Calculated properties

Crystal & Symmetry & System & Method & V/N [Å3/atom] & measured \\
\hline
Fe7Cr5Y & Imm2, no. 44 & +2% biaxial strain in the (001) plane & PBEsol & 12.2 & - \\
CsCl-type RuTi & - & - & PBE & 14.6 & volume 14.47 Å³/atom (diffraction) \\
MoTiS3Se & P3m1, no. 156 & -1% uniaxial strain along [11-20] & LDA & 17.9 & - \\
Ga3InSe3S & P3m1, no. 156 & +1.5% uniaxial strain along [0001] & r2SCAN+rVV10 & 25.3 & - \\
Au2KRb & Fm-3m, no. 225 & at 4 GPa & r2SCAN & 27.7 & - \\
ScInN2 & P3m1 & - & PBE & 15.2 & - \\
rocksalt LuSe & - & - & PET-OMAD-S (machine-learned potential) & 22.0 & volume 21.67 Å³/atom (diffraction) \\
dhcp Mg & P63/mmc, no. 194 & - & revTPSS & 22.7 & - \\
Ga3AlO6 & R3, no. 146 & -1.6% biaxial strain in the (10-10) plane & GFN1-xTB (tight binding) & 10.2 & - \\
Pt2Mo-type VNi2 & Immm & -2% uniaxial strain along [100] & LDA & 10.6 & unstrained VNi2 (Immm): volume 11.57 Å³/atom (diffraction) \\
Au4AgIn2Sn & Pmm2 & -2.25% uniaxial strain along [100] & PET-OMAD-S (machine-learned potential) & 19.6 & - \\
TiHfPb2O6 & P4mm, no. 99 & - & LDA & 12.8 & - \\
PdCoMn2 & P4/mmm, no. 123 & -1% uniaxial strain along [001] & SevenNet-l3i5 (machine-learned potential) & 13.5 & - \\
Nb2TaCN2 & P-6m2, no. 187 & +4.5% biaxial strain in the (0001) plane & PBEsol & 11.7 & - \\
HgAgNaO2 & I4mm, no. 107 & at 2.5 GPa & MACE-MPA-0 (machine-learned potential) & 15.8 & - \\
Pb4SSe2Te & R3m & +1% biaxial strain in the (0001) plane & PBE & 30.8 & - \\
TaNi2 & I4/mmm & at 6 GPa & PET-OMAD-S (machine-learned potential) & 12.4 & TaNi2 (I4/mmm) at ambient pressure: volume 13.11 Å³/atom (diffraction) \\
Ti3HfN4 & P4/mmm, no. 123 & -1% biaxial strain in the (001) plane & GFN1-xTB (tight binding) & 9.3 & - \\
Ti7HfSi7Ge & Pm, no. 6 & - & r2SCAN & 15.2 & - \\
TiZrPb2O6 & Pmm2, no. 25 & started as Pmm2 & MACE-MPA-0 (machine-learned potential) & 14.7 & - \\
Au4Cu5Sn3 & P3m1 & - & PBEsol & 16.3 & - \\
Al4PAs2Sb & Cm, no. 8 & - & GFN1-xTB (tight binding) & 22.3 & - \\
Ga3InP4 & R3m, no. 160 & -2.4% uniaxial strain along [1-100] & GFN1-xTB (tight binding) & 22.9 & - \\
PbSi2 & P3m1, no. 156 & - & LDA & 24.6 & - \\